ordered Ba0.5Sr0.5ZrO3 (Pmm2) by rSCAN => computed direct band gap 4.087 eV
NaBiF6 (sodium hexafluorobismuthate) (R-3) by PBEsol => computed direct band gap 3.082 eV
B8N7P (Fmm2) by HSE06@PBE => computed direct band gap 3.208 eV
In4SeS3 (P1), +1.5% biaxial strain in the (001) plane by HSE06@PBE => computed direct band gap 2.142 eV
WZ indium phosphide, ε_[0001] = +1.2%, uniaxial by PW91 => computed direct band gap 0.588 eV; vs lab value: InP (P63mc): band gap = 1.42 eV (nanostructure, 300 K, photoluminescence)
LaAlO3 (lanthanum aluminate) (I4/mcm) by PBE0@PBE => computed direct band gap 6.053 eV; vs lab value: LaAlO3 (R-3c): band gap = 5.6 eV (single crystal, optical measurement)
GaAlN2 (Cm), -2% biaxial strain in the (010) plane by HSE06@PBE => computed direct band gap 4.199 eV
ordered Zn3Ga0.5Al1.5O6 (Cm), under biaxial strain of +2% in the (001) plane by PBEsol => computed direct band gap 1.320 eV
BaCaTi2O6 (I-42m) by LDA => computed direct band gap 1.964 eV
SnO2 (tin dioxide) (P3221) by HSEsol => computed direct band gap 3.318 eV; vs lab value: SnO2 (rutile, P42/mnm): band gap = 3.5 eV
ordered W0.5Mo0.5STe (P-6m2), at 6 gigapascals by MS2 (remark: doubtful: the gap is so narrow that the bands may be crossed or inverted) => computed direct band gap 0.557 eV
copper scandium aluminum oxide Cu2ScAlO4 (P-3m1), same cell size and shape as Cu2GaAlO4 by RPBE => computed direct band gap 2.276 eV
ordered ZnS0.25Se0.5Te0.25 (P3m1), under biaxial strain of +2.4% in the (0001) plane by HSE06@PBE => computed direct band gap 1.249 eV
ordered Hg0.5Mg0.5Se (P63mc) by r2SCAN => computed direct band gap 0.644 eV
pyrochlore indium germanate, under biaxial strain of +1% in the (110) plane by r2SCAN => computed direct band gap 2.014 eV; vs lab value: unstrained In2Ge2O7 (C2/m): band gap = 4.43 eV
marcasite-type ruthenium diantimonide, under biaxial strain of -0.75% in the (100) plane by PBE (remark: doubtful: the gap is so narrow that the bands may be crossed or inverted) => computed direct band gap 0.456 eV; vs lab value: unstrained RuSb2 (orthorhombic marcasite-type, Pnnm): smallest direct gap = 0.79 eV (single crystal, along c, infrared reflectivity)